Computed values

compound	symmetry	functional	atomic volume [Å³ per atom]	observed
Li2AgSb	Cmcm	r²SCAN+rVV10	20.4	Li2AgSb (F-43m): volume = 17.83 Å³/atom (diffraction)
Ca<sub>5</sub>LaGe<sub>3</sub> (calcium lanthanum germanide)	P3m1	DFT-PBEsol	30.2	-
Cu<sub>2</sub>MgAl<sub>3</sub>PS<sub>5</sub>	P-4m2	DFT-r2SCAN	19.3	-
Cd<sub>6</sub>Zr<sub>7</sub>Tc(BO<sub>3</sub>)<sub>14</sub>	R-3	DFT-r2SCAN	11.0	-
TlMo(PO<sub>4</sub>)<sub>3</sub>	R-3	DFT-r2SCAN	14.4	-
KBa<sub>3</sub>Ir<sub>2</sub>Ta<sub>2</sub>O<sub>12</sub>	Pn-3m	DFT-PBEsol	12.8	-
Sr<sub>4</sub>YAlO<sub>6</sub>Cl<sub>2</sub>	Pmma	r²SCAN+rVV10	16.4	-
Sc<sub>3</sub>Nb<sub>2</sub>N<sub>4</sub>S<sub>2</sub>	R-3m	DFT-r2SCAN	13.4	-